Benchmark for Ca3Ga3Si2NbO14 (P321)

Lattice constant c: measured: 4.982 Å (single crystal, single-crystal X-ray diffraction); 4.981 Å (langasite type, single crystal, colorless crystal, neutron diffraction) | calculated: r2SCAN 4.98 Å
Density: measured: 4.15 g/cm³ (langasite type, single crystal, 298 K) | calculated: HSE06 4.1 g/cm³; r2SCAN 4.13 g/cm³; r2SCAN+rVV10 4.17 g/cm³
Static dielectric constant: measured: 17.5 (langasite type, single crystal, along a, 298 K) | calculated: r2SCAN 25; HSE06 26.6
Lattice constant a: measured: 8.091 Å (langasite type, single crystal, colorless crystal, neutron diffraction) | calculated: r2SCAN 8.097 Å